First-principles data

rev-vdW-DF2 run on Sc₂O₂S (No. 194) finished: volume = 13.5 Å³ per atom [measured: volume 13.43 Å³/atom (diffraction)]